PBE predicts that cubic Rb2SiF6 (remark: doubtful) has a lowest optical phonon at the zone centre (negative if imaginary) of 52.89 cm⁻¹.
PBEsol gives Cd2AsBr [P3m1] (+1% biaxial strain in the (0001) plane) a lowest optical phonon at the zone centre (negative if imaginary) of 32.08 cm⁻¹.
PBEsol gives Sc5AlN6 [R32] a lowest optical phonon at the zone centre (negative if imaginary) of 54.63 cm⁻¹, a mean electronic relative permittivity of 7.376 and a long-wavelength refractive index (mean over directions) of 2.716.
LDA predicts that MoCu [P4/mmm] has a lowest optical phonon at the zone centre (negative if imaginary) of 167.5 cm⁻¹.
SevenNet-l3i5 (machine-learned potential) gives NiPdGe [P-62m] a lowest optical phonon at the zone centre (negative if imaginary) of 73.88 cm⁻¹.
PET-OMat-S+D3(BJ) (machine-learned potential) gives Zr3Si3N8 [R-3m] a lowest optical phonon at the zone centre (negative if imaginary) of 119.8 cm⁻¹.
r²SCAN predicts that a nanosheet of SnSe (biaxial strain ε_∥ = +4.8%) has a lowest optical phonon at the zone centre (negative if imaginary) of 55.91 cm⁻¹.
Experimentally, unstrained HfO2 (phase not stated) has an electronic permittivity of 4 (from refractive index squared) and a refractive index of 2.122 (at 589 nm). PBEsol gives rutile HfO2 (under uniaxial strain of -3% in the [100] direction) a lowest optical phonon at the zone centre (negative if imaginary) of 96.06 cm⁻¹, a mean electronic relative permittivity of 4.739 and a long-wavelength refractive index (mean over directions) of 2.177.
SevenNet-0 (machine-learned potential) gives IrRuNi2Si4 [Pm] a lowest optical phonon at the zone centre (negative if imaginary) of 99.81 cm⁻¹.
PET-OMat-S (machine-learned potential) predicts that GdCuGa2 [Cmmm] has a lowest optical phonon at the zone centre (negative if imaginary) of 63.99 cm⁻¹.
PET-MAD-S 1.6 (machine-learned potential) gives TeO3 [R-3c] a lowest optical phonon at the zone centre (negative if imaginary) of 224.7 cm⁻¹.
MACE-MPA-0 (machine-learned potential) predicts that Fe2PtNi [R3m] has a lowest optical phonon at the zone centre (negative if imaginary) of 66.61 cm⁻¹.
PET-OMat-S (machine-learned potential) predicts that CoSe [P63/mmc] (under uniaxial strain of -1.2% in the [0001] direction) has a lowest optical phonon at the zone centre (negative if imaginary) of 78.53 cm⁻¹.
PBEsol gives LaLuO3 [P3m1] a lowest optical phonon at the zone centre (negative if imaginary) of 100.0 cm⁻¹.
PET-OMat-S (machine-learned potential) predicts that Si6GeSn5 [Cm] has a lowest optical phonon at the zone centre (negative if imaginary) of 28.41 cm⁻¹.
PBEsol gives LiCuAl2 [Fm-3m] a lowest optical phonon at the zone centre (negative if imaginary) of 187.7 cm⁻¹.
MACE-MPA-0 (machine-learned potential) gives Ni2CuSn [P3m1] a lowest optical phonon at the zone centre (negative if imaginary) of 41.65 cm⁻¹.
PBEsol predicts that CsCNS [Pnma] has a lowest optical phonon at the zone centre (negative if imaginary) of 28.82 cm⁻¹, a mean electronic relative permittivity of 2.927 and a long-wavelength refractive index (mean over directions) of 1.711.
MACE-MPA-0+D3(BJ) (machine-learned potential) predicts that LuGa2AlO6 [R3] has a lowest optical phonon at the zone centre (negative if imaginary) of 142.3 cm⁻¹.
SevenNet-0 (machine-learned potential) gives PdCoSi [Pm] a lowest optical phonon at the zone centre (negative if imaginary) of 77.02 cm⁻¹.
LDA predicts that InAlSb2 [P-4m2] (-0.75% biaxial strain in the (001) plane) has a lowest optical phonon at the zone centre (negative if imaginary) of 45.90 cm⁻¹.
Measurements on unstrained BaTiO3 (P4mm) find a refractive index of 2.365 (at 546 nm). Measurements on unstrained BaTiO3 (tetragonal perovskite, P4mm) find an electronic permittivity of 5.3 (single crystal, ellipsometry). Measurements on unstrained BaTiO3 (tetragonal, P4mm) find a size of the birefringence of 0.055 (single crystal, 298 K, negative, n_c - n_a = -0.055). PBE gives tetragonal perovskite BaTiO3 (under uniaxial strain of -1% in the [001] direction) a lowest optical phonon at the zone centre (negative if imaginary) of -149.7 cm⁻¹, a mean electronic relative permittivity of 5.899, a long-wavelength refractive index (mean over directions) of 2.429 and a birefringence (extraordinary less ordinary index) of -0.211.
MACE-MPA-0 (machine-learned potential) predicts that PbTi2SnO6 [Fm-3m] has a lowest optical phonon at the zone centre (negative if imaginary) of -187.1 cm⁻¹.
PBEsol predicts that KAgBr2 [P-3m1] (-0.75% (0001) biaxial strain) has a lowest optical phonon at the zone centre (negative if imaginary) of 64.28 cm⁻¹, a mean electronic relative permittivity of 3.879, a long-wavelength refractive index (mean over directions) of 1.970 and a birefringence (extraordinary less ordinary index) of -0.093.
PBE gives wurtzite MgO [P63mc] a lowest optical phonon at the zone centre (negative if imaginary) of 186.8 cm⁻¹.
PET-MAD-S 1.6 (machine-learned potential) gives GaAlBP3 [P3m1] a lowest optical phonon at the zone centre (negative if imaginary) of 63.69 cm⁻¹.
PET-OMat-S+D3(BJ) (machine-learned potential) gives InN (-0.75% (0001) biaxial strain) a lowest optical phonon at the zone centre (negative if imaginary) of 83.47 cm⁻¹.
PET-OMat-S (machine-learned potential) gives LiCa4GaAs4 [Cm] (+2.4% uniaxial strain along [001]) a lowest optical phonon at the zone centre (negative if imaginary) of 77.26 cm⁻¹.
PET-OMAD-S (machine-learned potential) gives HgZn3Te4 [P3m1] a lowest optical phonon at the zone centre (negative if imaginary) of 21.32 cm⁻¹.
SevenNet-l3i5 (machine-learned potential) gives rhombohedral Bi (pressure: 6 GPa) a lowest optical phonon at the zone centre (negative if imaginary) of 52.66 cm⁻¹.
MACE-MPA-0 (machine-learned potential) predicts that CoNi3GeSi3 [Pm] has a lowest optical phonon at the zone centre (negative if imaginary) of 133.4 cm⁻¹.
PET-OMat-S (machine-learned potential) gives BAl4As3Sb2 [R3m] a lowest optical phonon at the zone centre (negative if imaginary) of 37.61 cm⁻¹.